According to r2SCAN, famatinite-type Cu₃SbSe₄ has a unit-cell parameter a of 5.662 Å and a cell parameter along the c axis of 11.30 Å. Experimentally, it has a = 5.654, c = 11.256 Å (tetragonal).
At the PBEsol level, SnS in I4/m shows a V/N of 28.6 Å^3/atom. Measurements on SnS (Pnma) find a volume of 24.54 Å³/atom (diffraction).
At the optB86b-vdW level, a neutral Te-on-Sn antisite defect (site 1 of 2) in orthorhombic PbSn₃Te₄ in Cmmm (32-atom host supercell, chemical potentials taken from the elemental phases) (remark: doubtful: it includes the strain energy of another functional's geometry) shows a defect formation energy of 1.66 eV.
At the r2SCAN+rVV10 level, a Co substitutional on Cu in orthorhombic YCuSnS₃ in Ama2 (1 of 6 replaced) shows a net μ_spin per cell of 2 μ_B and a largest local magnetic moment (spin contribution) of 1.790 μ_B.
At the HSE06 level, rhombohedral Lu₈O₈H₅F₃ in R3m shows an electron effective mass of 2.38 m₀.
At the r2SCAN level, the (111) facet of cubic Ca₈Rh in Fm-3m (19.1 Å thick film) shows an electron work function of 2.86 eV.
According to r2SCAN, the (110) facet of tetragonal Ta₂NbWC₄ in P4mm (11.1 Å thick film) has an electronic density of states near the Fermi level (within about 0.2 eV) of 0.394 states/eV per atom.
At the HSE06 level, ZrTiV3Ir in R3m shows a V/N of 15.5 Å^3/atom.
At the PBEsol level, the (100) facet of tetragonal Hf₄RuRh₃ in I4/mmm (9.0 Å thick film) shows a surface formation energy of 1.82 J/m2.
According to MACE-MPA-0 (machine-learned potential), a neutral Si-on-Al antisite defect in tetragonal LaAl₂Si₂ in I4/mmm (45-atom host supercell, chemical potentials taken from the elemental phases) has a defect formation energy of 0.53 eV.
According to r2SCAN, the (11-20) surface of FeCo2Ni4 in R3m (3.7 Å film) has a surface formation energy of 2.45 J/m2.
According to HSE06, cubic platinum dinitride in Pa-3 has a calculated largest energy gap near the Fermi level of 2.669 eV and a calculated HOMO-LUMO energy gap ΔE_HL of 2.669 eV.